{"formula": "Sn3Ge5Se7Te", "sg": "#6", "xc": "DFT (LDA)", "energy of formation [eV/atom]": -0.2}
{"formula": "Ti2N2O", "sg": "#36", "xc": "DFT-r2SCAN", "remark": "doubtful: it includes the strain energy of another functional's geometry", "energy of formation [eV/atom]": -2.0}
{"formula": "AgMg", "sg": "#166", "xc": "DFT-PBE", "energy of formation [eV/atom]": -0.1, "lab value": "AgMg (β-brass type): formation enthalpy = -36.9 kJ/mol (273 K)"}
{"formula": "Sc2InGaSiO8", "sg": "Cm", "xc": "MACE-MPA-0 (machine-learned potential)", "energy of formation [eV/atom]": -2.6}
{"formula": "CaNi4S8", "sg": "R-3m", "xc": "DFT-r2SCAN", "remark": "not the ground state; doubtful: it includes the strain energy of another functional's geometry", "energy of formation [eV/atom]": -0.6}
{"formula": "HGaO2", "sg": "#198", "xc": "DFT-PBE", "energy of formation [eV/atom]": -1.4, "lab value": "HGaO2 (Pnma): formation enthalpy = -705.1 kJ/mol (powder, from solubility measurements and heat-capacity entropy)"}
{"formula": "TiSrO3", "sg": "#160", "xc": "MACE-MPA-0 (machine-learned potential)", "energy of formation [eV/atom]": -3.3, "lab value": "TiSrO3 (Pm-3m): formation enthalpy = -1672.4 kJ/mol, or -3.4666 eV/atom (298 K)"}
{"formula": "InBNSb", "sg": "#25", "xc": "DFT-r2SCAN", "remark": "doubtful: it includes the strain energy of another functional's geometry", "energy of formation [eV/atom]": 0.2}
{"formula": "Sn2PdAg5", "sg": "#25", "xc": "MACE-MPA-0 (machine-learned potential)", "energy of formation [eV/atom]": -0.1}
{"formula": "InAu2", "sg": "#194", "xc": "DFT (LDA)", "remark": "doubtful: it includes the strain energy of another functional's geometry", "energy of formation [eV/atom]": -0.1}
{"formula": "SnZrReSe6", "sg": "P3m1", "xc": "PET-OMat-S (machine-learned potential)", "remark": "doubtful: it includes the strain energy of another functional's geometry", "energy of formation [eV/atom]": -0.5}
{"formula": "YScN2", "sg": "#5", "xc": "PET-OMAD-S (machine-learned potential)", "energy of formation [eV/atom]": -1.9}
{"formula": "Ni3PtCo3Fe", "sg": "#115", "xc": "MACE-MPA-0 (machine-learned potential)", "energy of formation [eV/atom]": 0.0}
{"formula": "MnBaLiF6", "sg": "#9", "xc": "PBE+U", "energy of formation [eV/atom]": -3.4}
{"formula": "PdCoRuSi6", "sg": "#156", "xc": "PET-OMat-S (machine-learned potential)", "energy of formation [eV/atom]": -0.3}
{"formula": "Nb3S4", "sg": "#176", "xc": "revPBE", "remark": "doubtful: it includes the strain energy of another functional's geometry", "energy of formation [eV/atom]": -1.1}